At the GGA-PBE level, the (10-10) N1 Ta1 surface (P-62m, No. 189) (d_slab = 12.1 Å) shows a density of states within about 0.2 eV of the Fermi energy of 0.358 states/eV per atom. At the GGA-PBE level, Fe3 Ga1 N1 (Pm-3m, No. 221) (remark: doubtful) shows a density of states within about 0.4 eV of the Fermi energy of 1.174 states/eV per atom. According to GGA-PBE, the (100) Pb4 Se5 Sn1 surface (I4/mmm, No. 139) (d_slab = 8.6 Å) has an electron affinity of 3.51 eV. According to revTPSS, P substituting for S in a sheet of WSSe (1 in 12) (remark: doubtful) has an electron affinity of 5.56 eV. At the HSE06@PBE level, Ge1 Si5 (I-4m2, No. 119) shows a computed band-gap energy of 1.13 eV. At the DFT-LDA level, a neutral Sb-on-Bi antisite (site 3 of 3) in GeBi3SbTe7 (P3m1) (36-atom cell) shows a computed largest energy gap near the Fermi level of 0.271 eV and a computed E_LUMO − E_HOMO of 0.271 eV. At the SevenNet-0 (machine-learned potential) level, Co3 Mn3 Si2 (R-3m, No. 166) shows a c44 of 52.99 GPa and a VRH Poisson's ratio of 0.359. At the HSE06 hybrid DFT level, the (11-20) CuPt-ordered GaAlAs2 surface (d_slab = 8.1 Å) shows an ionization potential (IP) of 5.59 eV. At the HSE06 hybrid DFT level, the (11-20) surface of SrAlSnH (P3m1) (4.5 Å film) shows an electron affinity of 3.19 eV. At the DFT-LDA level, the (0001) D019 Ti3Sn surface (P63/mmc, No. 194) (d_slab = 9.4 Å) shows a work function of 4.55 eV. At the GGA-PBE level, germanium incorporated on the arsenic sublattice (site 2 of 5) in Al6 As5 Sb1 (P3m1, No. 156) (with 20% germanium) shows a lattice parameter a of 4.078 Å, a c of 20.58 Å, a mean distance between the dopant and its 4 nearest neighbours of 2.524 Å and a volumetric strain based on volume per atom of 0.472 %. According to GGA-PBE, Li6Ta2NbO6 (P-31m) (remark: doubtful: it includes the strain energy of another functional's geometry) has a mixing energy relative to Li2TaO2 and Li2NbO2 in the P-3m1 structure of -1.118 meV/atom. According to GGA-PBEsol, a neutral oxygen monovacancy in α-cristobalite SiO2 (24-atom host supercell) has an avg. 1NN radial relaxation around the defect (+ outward, − inward) of -0.298 Å and a maximum host-atom displacement Δr_max of 0.832 Å. At the GGA-PBEsol level, the (11-20) C4 Ge1 Si3 Sn2 surface (R3m, No. 160) (d_slab = 3.4 Å) shows an average nearest-neighbour interatomic distance of 1.926 Å, a separation of the film's two opposite outermost atomic planes of 3.064 Å and a minimum nearest-neighbour distance of 1.756 Å. At the r²SCAN+D3(BJ) level, Ga1 In1 S1 Se1 (P63mc, No. 186) shows a volume of 25.4 Å³/atom. According to GGA-PBEsol, nitrogen incorporated on the carbon sublattice (site 2 of 2) in C1 Ge1 Si2 (R3m, No. 160) (1 in every 8 substituted) has a density of states within about 0.4 eV of the Fermi energy of 0.232 states/eV per atom. At the GGA-PBEsol level, antimony incorporated on the cadmium sublattice in Cd1 Pb3 Te4 (R-3m, No. 166) (1 in every 4 substituted) shows a substitution energy of 0.77 eV. According to r²SCAN+D3(BJ), Sn substituting for Si in orthorhombic SiS2 (Ibam) (1 in 16) has a lattice parameter a of 5.517 Å, a lattice constant b of 9.597 Å, a c of 5.578 Å, a mean distance between the dopant and its 4 nearest neighbours of 2.383 Å and a volumetric strain based on volume per atom of 1.423 %. At the GGA-PBEsol level, the (110) zinc-blende CdTe surface (F-43m, No. 216) (d_slab = 9.2 Å) shows an electron affinity of 3.83 eV. As measured, CdTe (F-43m) has an electron affinity of 4.28 eV. At the AM05 level, a (001) film of ZnP2 (about 14 Å thick, with Sb for the outermost P) shows an electron affinity of 2.78 eV. According to MACE-MPA-0 (machine-learned potential), Hf2 N4 V1 Zr1 (Cmmm, No. 65) has a transverse elastic wave velocity in the polycrystal of 3.398 km s⁻¹ and a Debye temperature from elastic wave velocities of 504.7 K. According to r2SCAN meta-GGA, the (110) Cu4 Nb1 Ti1 surface (Amm2, No. 38) (d_slab = 5.7 Å) (remark: doubtful: it includes the strain energy of another functional's geometry) has a surface energy γ of 2.09 J m-2. At the PET-OMAD-S (machine-learned potential) level, Mg1 N2 Si1 (P3m1, No. 156) shows a volume of 10.9 Å³/atom. At the GGA-PBEsol level, copper incorporated on the manganese sublattice in calcite-type MnCO3 (1 in every 8 substituted) shows a substitution energy of 1.89 eV. At the DFT-LDA level, a 2D slab of Cl18 Pb2 Si1 Zn3 shows a directionally averaged hole effective mass (harmonic mean) of 2.518 mₑ. At the rev-vdW-DF2 level, Cd7 Hg1 Se6 Te2 (Amm2, No. 38) shows a computed E_LUMO − E_HOMO of 0.141 eV. According to PBE0@PBE, the (001) Al1 O4 Ta1 surface (C2/m, No. 12) (d_slab = 12.4 Å) has an ionization potential (IP) of 8.52 eV. At the MACE-MPA-0 (machine-learned potential) level, K2 Nb1 O6 Ta1 (P4/mmm, No. 123) shows a K_0 of 167 GPa. At the PET-OMat-S (machine-learned potential) level, the (11-20) surface of LiMoC2 (R-3m) (7.7 Å film) shows a surface energy γ of 0.54 J m-2. At the GGA-PBE level, the (001) orthorhombic NaBF4 surface (d_slab = 13.7 Å) shows an ionization potential (IP) of 9.23 eV. At the GGA-PBEsol level, the (110) Au2 Cs1 Na1 surface (P4/mmm, No. 123) (d_slab = 8.3 Å) shows a density of states within about 0.2 eV of the Fermi energy of 0.109 states/eV per atom. According to r2SCAN meta-GGA, a neutral tellurium monovacancy (site 2 of 3) in a sheet of Sb4 Se1 Te5 (supercell size: 20 atoms, reference: pure elements) (remark: doubtful: it includes the strain energy of another functional's geometry) has a formation energy E_f of 1.40 eV.